| formula | symmetry | case | method | remark | result | experiment |
|---|---|---|---|---|---|---|
| cubic Pt2Ba | Fd-3m | - | phonons alone in PBEsol, at 300 K | - | electron mean free path at 300 K 8.1 nm | - |
| monoclinic Pb2GeF8 | C2/m | - | r2SCAN | - | E_form -2.65 eV per atom | - |
| beta-VLi3O4 | - | - | G0W0 from r2SCAN | - | smallest direct quasiparticle gap from G0W0 on top of r2SCAN 7.06 eV; r2SCAN-based G0W0 direct–fundamental gap difference 0.06 eV | optical gap = 3.87 eV (single crystal, UV-visible transmission edge) |
| SrBe2P2 | I4/mmm | - | r2SCAN+rVV10 | - | magnetic moment 0.00 μB/atom | - |
| tetragonal PrTeBr | P4/nmm | - | r2SCAN+rVV10 | 4f moments left out | magnetic moment 0.00 μB/atom | - |
| Cs2TeI2Cl4 | C2/m | - | r2SCAN+rVV10 | - | E_form -1.35 eV per atom | - |
| orthorhombic Sn2ZrO6 | Cmmm | - | HSE06 | - | calculated smallest valence-to-conduction band separation at the same k-point 3.32 eV | - |
| orthorhombic RbCsBr5Cl | Pmn2_1 | - | r2SCAN+rVV10 | - | pressure coefficient of the mean refractive index 63.63 10⁻³ per GPa; stress-optical constant C_max 133.68 per TPa; highest AO figure of merit for longitudinal acoustic waves 196.2 10⁻¹⁵ s³/kg; largest Brillouin scattering figure of merit n⁷p²/ρv 2126.8 10⁻⁹ m² s/kg | - |
| rhombohedral TaLuN2 | R3m | temperature: 300 | Boltzmann equation in PET-MAD, on a structure that the potential relaxed and DFT didn't | - | proportion of lattice thermal conductivity due to interband phonon tunnelling at 300 K (Boltzmann transport, machine-learned interatomic potential) 0.0 %; proportion of heat-carrying phonon scattering due to 4-phonon interactions at 300 K (Peierls-Boltzmann equation, machine-learning force field) 15 %; phonon mean-free-path at a normalised accumulated thermal conductivity of 0.5 at 300 K (Peierls–Boltzmann equation, ML interatomic potential) 133.0 nm | - |
| BaPbLaF7 | Imm2 | - | r2SCAN | - | ρ 6.41 g/cm³; energy relative to the most stable decomposition products 63 meV per atom; E_coh 5.27 eV per atom | - |
| cubic BaKAs | F-43m | - | HSE06 | - | calculated smallest valence-to-conduction band separation at the same k-point 1.95 eV | - |
| trigonal CdSb2Po2I4 | P3m1 | - | HSE06+D3 | - | magnetic moment 0.00 μB/atom | - |